Simulation summary

Crystal	Symmetry	System	experimental value	Functional	Remark	Result
hexagonal zinc germanium nitride	P-6m2	in the ZnSiN2 lattice	-	vdW-DF-cx	-	DOS within ~0.2 eV of EF 0.277 states/eV per atom; mean Fermi velocity ⟨vF⟩ 4.344 10⁵ m/s
tetragonal ZrPtSi	P4222	uniaxial strain ε = +1% along [100]	-	DFT (PBEsol)	-	cell length c 6.002 Å; calculated density 9.150 g/cm³; avg. NN distance rNN 2.614 Å; shortest Zr–X distance (X in the first shell) 2.644 Å; longest Zr–X distance (X = first-shell neighbor) 3.105 Å; mean strain normal to the load axis -0.421 %
CLYC (CLYC)	-	uniaxial strain ε = -0.8% along [001]	unstrained Cs2LiYCl6 (Fm-3m): density = 3.31 g/cm³	DFT (PBE)	-	calculated density 3.197 g/cm³; avg. NN distance rNN 2.858 Å; shortest Cl–X distance (X in the first shell) 2.620 Å; longest Cl–X distance (X = first-shell neighbor) 2.676 Å; mean strain normal to the load axis 0.309 %
orthorhombic In3PAs2	Imm2	-	-	DFT (LDA)	-	bulk elastic modulus 63 GPa
orthorhombic Y2BiTaO7	Imma	-	-	MACE-MPA-0 (machine-learned potential)	-	bulk elastic modulus 152 GPa
Ba4PbSn5O15	P4/mmm	+2% biaxial strain in the (001) plane, other dimensions held	-	DFT (PBE)	doubtful	strain energy per atom 10.45 meV atom⁻¹
tetragonal ordered Ge0.5Si0.5O2	I-4m2	-	-	DFT (LDA)	-	hole conductivity effective mass (directional harmonic mean) 2.488 m0
rock-salt sodium bromide	-	-3.6% biaxial strain in (001), no Poisson relaxation	-	AM05	-	electron band mass 0.31 m0
CaZn3O4	Amm2	-	-	DFT (PBE)	-	a 3.408 Å; cell length b 7.996 Å; cell length c 8.360 Å; calculated density 4.377 g/cm³; avg. NN distance rNN 2.011 Å
tetragonal CdAlGaS4	I-4	-1% (110) biaxial strain	-	DFT (PBEsol)	-	mean atomic volume 21.9 Å³ per atom
Ni3Cu	I4/mmm	+3% uniaxial strain along [110]	-	DFT (PBE)	-	calculated bandgap 0.00 eV
SnSi5Ge6	Pmm2	-0.5% uniaxial strain along [100]	-	DFT (PBEsol)	doubtful: the gap is so narrow that the bands may be crossed or inverted	calculated bandgap 0.10 eV
fluorite-type CoSi2	Fm-3m	+1.5% biaxial strain in the (001) plane	-	GFN1-xTB (tight binding)	without LO-TO splitting	ω_max(Γ) 333 cm^-1
β′-molybdenum trioxide	-	+1% (001) biaxial strain	unstrained MoO3 (P21/c): volume = 13.34 Å³/atom (diffraction)	DFT (PBEsol)	-	mean atomic volume 13.9 Å³ per atom
Ti3S5Se	-	2D form	-	DFT (PBEsol)	doubtful	DOS within ~0.2 eV of EF 0.203 states/eV per atom
body-centered cubic potassium	-	-	bulk modulus = 3.3 GPa (300 K)	DFT (PBE)	-	bulk elastic modulus 7 GPa
Al3B5As8	Pm	at 6 GPa	-	r²SCAN+rVV10	-	mean atomic volume 15.5 Å³ per atom
orthorhombic TaTiN2	Imm2	-	-	optB88-vdW	-	bulk elastic modulus 299 GPa
K2NiF4-type Sr2MnO4	-	uniaxial strain ε = -2% along [110]	unstrained Sr2MnO4 (K2MgF4 type, I4/mmm): a = 3.79, c = 12.43 Å	DFT (r2SCAN)	-	a 3.757 Å; cell length c 12.58 Å; calculated density 5.503 g/cm³; avg. NN distance rNN 2.082 Å; shortest O–X distance (X in the first shell) 1.879 Å; longest O–X distance (X = first-shell neighbor) 1.952 Å
hexagonal MoSeTe	P63mc	-1% (0001) biaxial strain	-	PET-OMat-S+D3(BJ) (machine-learned potential)	-	mean atomic volume 21.5 Å³ per atom
HfNiGe2	Pmc21	-	-	DFT (PBE)	-	DOS within ~0.2 eV of EF 0.555 states/eV per atom; GH 38.05 GPa; polycrystalline Young's modulus (Hill) 102.2 GPa
trigonal ordered Ga0.5Al0.5As	P3m1	-0.75% (0001) biaxial strain	-	DFT (PBE)	-	hole conductivity effective mass (directional harmonic mean) 0.171 m0
Sc2O3	C2/m	-	Sc2O3 (Ia-3): volume = 11.96 Å³/atom (diffraction)	r²SCAN+rVV10	-	mean atomic volume 11.9 Å³ per atom
monoclinic Ge5SiP6	Cm	+2.4% strain along the [100] axis, no transverse cell relaxation	-	PBE0@PBE	-	calculated bandgap 1.29 eV
orthorhombic Zn2Cd4SeTe5	Pmm2	-	-	DFT (PBEsol)	without LO-TO splitting	ω_max(Γ) 187 cm^-1
Hg2SSe	P63mc	-	-	DFT (PBEsol)	without LO-TO splitting	ω_max(Γ) 256 cm^-1
rhombohedral MgSnAs2	R3m	uniaxial strain ε = +1.5% along [11-20]	-	DFT (PBEsol)	-	strain energy per atom 0.952 meV atom⁻¹; longitudinal stress in uniaxial tension (+) or compression (−) 0.744 GPa
hexagonal hafnium nitride	P63/mmc	-2% (0001) biaxial strain	-	DFT (PBE)	-	out-of-plane strain ε⊥ for the (0001) orientation 1.020 %
orthorhombic CdZnSnO4	Pmma	-	-	vdW-DF-cx	without LO-TO splitting	ω_max(Γ) 663 cm^-1
Sr2BiNbO6	Amm2	-	-	DFT (PBEsol)	-	ΔHf -2.42 eV atom⁻¹
orthorhombic Pd2Au	Cmcm	8 GPa	-	vdW-DF-C09	-	mean atomic volume 14.9 Å³ per atom
monoclinic AsGa2AlN4	Pm	-	-	DFT (PBE)	-	mean atomic volume 12.3 Å³ per atom